Calculated properties

r2SCAN meta-GGA gives FeBeSi (space group I4mm) a net magnetization of 0.00 μB/atom.
r2SCAN meta-GGA gives Cs<sub>2</sub>ZnSn (space group Cmcm) a net magnetization of 0.00 μB/atom.
r2SCAN meta-GGA gives Fe3Co4Al (space group I41/amd) a net magnetization of 1.87 μB/atom.
DFT (PBE) predicts that CaEuTe<sub>2</sub> (space group Pnma) has a net magnetization of 1.75 μB/atom.
r2SCAN meta-GGA predicts that Zr<sub>4</sub>CoSi (space group I422) has a net magnetization of 0.00 μB/atom.
r2SCAN meta-GGA gives Ni<sub>3</sub>SnP<sub>6</sub> (space group Pmma) a net magnetization of 0.00 μB/atom.
HSE06 hybrid DFT predicts that Cs2TiCl4 (space group Cmcm) has a net magnetization of 0.00 μB/atom.
PBE0 gives BaZr<sub>2</sub>F<sub>10</sub> (space group C2/m) a net magnetization of 0.00 μB/atom.
r2SCAN meta-GGA gives Hf<sub>3</sub>Ru<sub>3</sub>Ge<sub>2</sub>Sb (space group P-62m) a net magnetization of 0.00 μB/atom.
r2SCAN meta-GGA predicts that La2NiPtGe6 (space group P4mm) has a net magnetization of 0.00 μB/atom.
r2SCAN meta-GGA predicts that triclinic ruthenium tetraphosphide has a net magnetization of 0.00 μB/atom.
r2SCAN meta-GGA gives U<sub>2</sub>OsB<sub>6</sub> (space group Pbam) a net magnetization of 0.00 μB/atom.
DFT (PBEsol) predicts that U<sub>3</sub>Pt<sub>3</sub>Ga<sub>8</sub> (space group Immm) has a net magnetization of 0.54 μB/atom.
PBE0 predicts that RbTeF<sub>5</sub> (space group I4mm) has a net magnetization of 0.00 μB/atom.
r2SCAN meta-GGA gives ZrNiSn (space group P63/mmc) a net magnetization of 0.00 μB/atom.
r2SCAN meta-GGA predicts that GdAl<sub>2</sub>C<sub>2</sub> (space group P-3m1) has a net magnetization of 1.47 μB/atom.
DFT (PBE) predicts that Cr<sub>3</sub>Ge (space group Pm-3n) has a net magnetization of 0.00 μB/atom.
r2SCAN+U+rVV10 gives LuFe<sub>2</sub>O<sub>4</sub> (space group P2/m) a net magnetization of 0.00 μB/atom. Experimentally, LuFe2O4 (charge-ordered layered rhombohedral-derived, R-3m) has a saturation moment per atom of 0.4143 μB (magnetisation).
r2SCAN meta-GGA gives Bi<sub>2</sub>TcO<sub>5</sub> (space group C2/m) a net magnetization of 0.00 μB/atom.
r2SCAN+rVV10 gives Mg<sub>9</sub>Cr<sub>2</sub>Sb<sub>2</sub>Se<sub>7</sub> (space group I4/mmm) a net magnetization of 0.00 μB/atom.
HSE06 hybrid DFT gives SrB<sub>2</sub>O<sub>3</sub>F<sub>2</sub> (space group P2<sub>1</sub>) a net magnetization of 0.00 μB/atom.
r2SCAN meta-GGA predicts that La2O2(SO4) (space group C2/c) has a net magnetization of 0.00 μB/atom.
r2SCAN+rVV10 predicts that HfTeS (space group Cm) has a net magnetization of 0.00 μB/atom.
r2SCAN meta-GGA gives CaBe<sub>2</sub>Si<sub>2</sub> (space group I4/mmm) a net magnetization of 0.00 μB/atom.
DFT (PBE) predicts that Li<sub>5</sub>C<sub>3</sub>S<sub>2</sub> (space group P-3m1) has a net magnetization of 0.00 μB/atom.
r2SCAN meta-GGA predicts that CaLu<sub>2</sub>Ag<sub>2</sub>S<sub>5</sub> (space group Cm) has a net magnetization of 0.00 μB/atom.
r2SCAN meta-GGA predicts that Ra<sub>4</sub>Sr<sub>2</sub>Bi<sub>2</sub>O<sub>11</sub> (space group C2) has a net magnetization of 0.00 μB/atom.
r2SCAN meta-GGA predicts that Na<sub>2</sub>BaVSe<sub>4</sub> (space group P-42<sub>1</sub>c) has a net magnetization of 0.12 μB/atom.
r2SCAN meta-GGA gives BaEuSi<sub>4</sub> (space group I-4m2) a net magnetization of 0.00 μB/atom.
r2SCAN meta-GGA gives LiAgFeF<sub>6</sub> (space group Pc) a net magnetization of 0.44 μB/atom.
r2SCAN meta-GGA gives Ti<sub>5</sub>S<sub>8</sub> (space group P-3m1) a net magnetization of 0.11 μB/atom.
r2SCAN meta-GGA predicts that LiLa(CN2)2 (space group P21/m) has a net magnetization of 0.00 μB/atom.